Simulation summary

compound & symmetry & case & functional & remark & volume per atom [Å³ per atom] & experiment \\
\hline
CoCuSi4 & R-3m & at 4 GPa & PET-OMAD-S (machine-learned potential) & - & 13.0 & - \\
AlAs2In4Sb3 & Cm & - & PET-OMat-S+D3(BJ) (machine-learned potential) & - & 31.1 & - \\
yttrium hexaboride (YB6) & Pm-3m & - & DFT (r2SCAN) & - & 9.8 & - \\
Mo2S3Te & Imm2 & external pressure of 6 GPa & SevenNet-0+D3(BJ) (machine-learned potential) & - & 17.5 & - \\
zirconium orthosilicate (ZrSiO4) & Cmmm & - & MACE-MPA-0 (machine-learned potential) & - & 10.5 & ZrSiO4 (I41/amd): volume = 10.97 Å³/atom (diffraction) \\
Al2PtTi & Fm-3m & uniaxially strained by -0.5% along [110] & DFT-PBE & - & 15.2 & - \\
TiO & Fm-3m & - & rSCAN & - & 9.7 & volume = 9.11 Å³/atom (diffraction) \\
Bi3SbTe6 & Cm & +1% biaxial strain in the (100) plane & PBE+D3(BJ) & - & 33.4 & - \\
MgZnO2 & R-3m & - & MACE-MPA-0+D3(BJ) (machine-learned potential) & - & 9.6 & - \\
GeSiTiZr & Pm & under biaxial strain of +0.75% in the (001) plane & DFT-PBEsol & - & 16.7 & - \\
IrNiTi2 & Fm-3m & - & DFT-PBEsol & - & 13.9 & - \\
Fe2O4Pb & Ama2 & - & DFT-PBEsol & not the ground state & 15.4 & - \\
GePd3Pt3Si2 & P-62m & under biaxial strain of +1.2% in the (0001) plane & DFT-PBE & - & 15.2 & - \\
magnesium metastannate (MgSnO3) & R-3 & ordered, space group R-3, 38% unlike pairs & rigid-ion Morse (force field) & - & 11.4 & - \\
AgHf2 & I4/mmm & - & DFT-PBEsol & - & 19.8 & - \\
H2KRb & P4/mmm & - & PET-OMAD-S (machine-learned potential) & - & 24.2 & - \\